DFT results

Formula  Space group  Case  Functional  Remark  Result  experiment
ZnSiAsSb  -  (11-20)-oriented film, around 8 Å in thickness, indices relative to the ordered structure's axes  PBEsol  -  ionization potential (IP) 4.9 eV  -
Ni3Co4Fe  P3m1  Ga atom occupying a Co lattice site (next to 6 Co, 3 Fe and 3 Ni), doped with 25% gallium  PBEsol  -  lattice parameter a 2.513 angstrom; c lattice constant 15.90 angstrom; average bond length at the dopant site (12 nearest neighbors) 2.512 angstrom; volumetric strain based on volume per atom 4.017 %  -
GaCaGeH  P3m1  -  PBE  -  lattice parameter a 4.165 angstrom; c lattice constant 4.810 angstrom; density 4.217 g/cc; average nearest-neighbor distance 2.125 angstrom; smallest interatomic separation 1.791 angstrom  a = 4.151, c = 4.8 Å (diffraction)
Pt2SSe3  P2/m  -  PBE+D3(BJ)  -  enthalpy of formation -0.4 eV atom⁻¹  -
Li4Cd2SiGeO8  Pm  -  MACE-MPA-0 (machine-learned potential)  -  volume 12 Å^3/atom  -
ZnSb2(001) slab  Pa-3  9.8 Å thick  LDA  -  density of electronic states g(E) within roughly 0.2 eV on either side of the Fermi level 0.341 states/eV per atom  -
6R-PbI2  -  -  revPBE+D3(BJ)  -  orientationally averaged effective hole mass (harmonic average) 0.658 m0  -
Mo2S3Se  P2/m  nanosheet, 2 monolayers  PBE+D3(BJ)  doubtful  m_e* 0.78 m0  -
ZrBaO3  I4/mcm  Sc atom occupying a Zr lattice site, substitution level 1/6  r2SCAN  -  energy of substitution 2.7 eV  -
Sn2GeSi  P3m1  neutral Sn-on-Ge antisite defect (next to 1 Ge and 3 Sn), 32-atom cell, chemical potentials of the pure elements  PBEsol  -  defect formation enthalpy ΔH_f 0.2 eV  -
wurtzite AlAs(11-20) slab  -  8.1 Å thick  MS2  -  calculated band gap 2.0 eV  bulk AlAs (phase not stated): band gap = 2.24 eV (4 K)
HfSe2  -  nanosheet  vdW-DF-cx  -  electron affinity 5.0 eV  -
MgCdO2  P4/mmm  -  rSCAN  -  isotropic shear modulus μ (Hill approximation) 76.46 GPa; modulus of elasticity (Hill average) 197.4 GPa; excess enthalpy over a mechanical mixture of Fm-3m CdO and Fm-3m MgO 168.9 meV per atom; Voigt-Reuss-Hill Poisson ratio ν_VRH 0.291; longitudinal sound velocity v_l (polycrystalline) 6.548 km s⁻¹; isotropic aggregate V_S 3.555 km s⁻¹  -
Al4N3P  P3m1  C atom occupying a N lattice site (site 3 of 3), doped with 8.33% carbon  PBE+D3(BJ)  -  density of electronic states g(E) within roughly 0.4 eV on either side of the Fermi level 0.051 states/eV per atom  -
InAlGa6P8  Pm  -  PBE  -  enthalpy of formation -0.4 eV atom⁻¹  -
SnSSe  P3m1  nanosheet, 3 monolayers  r2SCAN  doubtful  electron affinity 5.6 eV  -
WSTe  R3m  nanosheet, 2 monolayers  PBE+D3(BJ)  doubtful  ionization potential (IP) 5.7 eV  -
TeSe  C2  Br atom occupying a Te lattice site (site 2 of 2), doped with 8.33% bromine  PBEsol  -  lattice parameter a 13.23 angstrom; lattice parameter b 4.169 angstrom; c lattice constant 7.172 angstrom; average bond length at the dopant site (2 nearest neighbors) 2.877 angstrom; volumetric strain based on volume per atom -0.632 %  -
Ga4TeSe3  P2/m  sheet, 2 layers  r2SCAN  -  ionization potential (IP) 5.7 eV  -
B2 CsCl  -  -  PBEsol  -  bulk modulus B 19 GPa  bulk modulus = 17.12 GPa (CsCl structure, Murnaghan fit to 45 kbar, piston displacement compression)
3R-CaSi2  R-3m  (10-11) surface, 9.7 Å film  r2SCAN  doubtful: it includes the strain energy of another functional's geometry  surface formation energy 1.1 J/m²  -
VSn2  Fddd  (010) surface, 7.1 Å film  r2SCAN  -  density of electronic states g(E) within roughly 0.2 eV on either side of the Fermi level 0.684 states/eV per atom  -
Si2GeSn  P3m1  As atom occupying a Ge lattice site (next to 1 Si and 3 Sn), substitution level 1/8  r2SCAN  doubtful: it includes the strain energy of another functional's geometry  energy of substitution 0.1 eV  -
Be3LaYAs4  P-6m2  -  WC  -  enthalpy of formation -0.5 eV atom⁻¹  -